First-principles data

| crystal | space group | system | functional | result | lab value |
|---|---|---|---|---|---|
| ordered In0.5Ga1.5O3 | R3 | biaxial ε∥ = -1.2%, (0001) plane | PBEsol | a 5.074 angstrom; c lattice constant 13.84 angstrom; ρ 6.781 g/cm³; mean nearest-neighbour (NN) spacing 1.945 angstrom; min. Ga–1NN distance 1.918 angstrom; maximum first-shell bond length around gallium 2.098 angstrom | - |
| zinc sulfide | P6_3mc | +1.5% uniaxial deformation along [0001] | PBEsol | a 3.775 angstrom; c lattice constant 50.26 angstrom; ρ 4.174 g/cm³; mean nearest-neighbour (NN) spacing 2.324 angstrom; min. Zn–1NN distance 2.323 angstrom; maximum first-shell bond length around zinc 2.339 angstrom | unstrained ZnS (16-layer polytype, P63mc): a = 3.82, c = 50.08 Å (diffraction); unstrained ZnS (α (hexagonal), P63mc): density 4.09 g/cm³ (theoretical density) |